Computed values

| Formula | Symmetry | Case | experiment | Theory | Remark | Result |
|---|---|---|---|---|---|---|
| LaBr₃ | P6₃/m | on the lattice of LaCl3 | LaBr3 (hexagonal, P63/m): band gap 5.6 eV (single crystal, Ce-doped) | HSE06@PBE | - | computed smallest direct gap 4.741 eV |
| PdRh | P4/mmm | - | Rh0.5Pd0.5 (fcc solid solution, Fm-3m): bulk modulus 223 GPa (300 K, synchrotron XRD in diamond anvil cell) | GGA-PBEsol | - | compression modulus 249 GPa |
| MoSiC₂ | P-4m2 | - | - | MACE-MPA-0 (machine-learned potential) | - | lowest Γ-point phonon frequency excluding acoustic modes (imaginary reported as negative) 206.1 cm⁻¹ |
| In₂ScN₃ | P-3m1 | - | - | GGA-PBEsol | - | compression modulus 190 GPa |
| GaBP₂ | R3m | +1.5% uniaxial strain along [11-20] | - | GGA-PBE | - | strain energy Es 2.004 meV per atom; uniaxial stress σ (positive in tension) 2.570 GPa |
| CaC2-I | I4/mmm | +0.5% uniaxial strain along [110] | unstrained CaC2 (P-1): volume 16.32 Å³/atom (diffraction) | GGA-PBEsol | - | cell volume per atom 15.5 Å³ per atom |
| HgZn₂Te₃ | I-4m2 | - | - | PET-OMat-S (machine-learned potential) | - | compression modulus 39 GPa |
| PbF2 | Fm-3m | at 20 GPa | PbF2 (cubic, Fm-3m) at ambient pressure: band gap 5.0 eV | r²SCAN | - | computed smallest direct gap 4.875 eV |
| B2 ScRu | Pm-3m | +1% biaxial strain in the (001) plane | - | LDA | - | bulk resistivity × MFP, basal plane 6.261 10⁻¹⁶ Ω m²; out-of-plane (c-axis) ρλ product 6.107 10⁻¹⁶ Ω m²; strain energy Es 2.618 meV per atom; average in-plane stress (σxx + σyy)/2 (tensile > 0) 2.826 GPa |
| GaAlN2 | R3m | -1.6% biaxial strain in the (0001) plane | - | GGA-PBEsol | - | elastic constant C13 97.97 GPa; elastic constant C33 444.1 GPa; elastic constant C44 91.40 GPa; strain energy Es 8.735 meV per atom; average in-plane stress (σxx + σyy)/2 (tensile > 0) -7.869 GPa; Poisson's ratio from the Hill-averaged bulk and shear moduli 0.280 |
| WC-type NbN | P-6m2 | - | volume 10.44 Å³/atom (diffraction) | GGA-PBE | - | cell volume per atom 11.1 Å³ per atom |
| L12 PtCu₃ | - | +2.4% uniaxial strain along [001] | - | GGA-PBEsol | without LO-TO splitting | highest Γ-point phonon frequency 240 cm⁻¹ |
| hexagonal GaN | - | -0.8% biaxial strain in the (11-20) plane | unstrained GaN (P63mc): volume 11.52 Å³/atom (diffraction) | PBE+D3 | - | cell volume per atom 11.4 Å³ per atom |
| B2 AuLu | Pm-3m | - | - | GGA-PBEsol | - | N(E) within ~0.2 eV of EF 0.478 states/eV per atom; average Fermi velocity 7.273 10⁵ m/s; polycrystalline shear modulus in the Voigt-Reuss-Hill approximation 40.73 GPa; E_VRH 108.5 GPa; elastic constant C11 150.3 GPa; elastic constant C12 86.15 GPa |
| CuPt-ordered InAlP2 | R3m | - | - | GGA-PBEsol | without LO-TO splitting | highest Γ-point phonon frequency 419 cm⁻¹ |
| AgMo | P4/nmm | - | - | LDA | doubtful | average Fermi velocity 4.195 10⁵ m/s |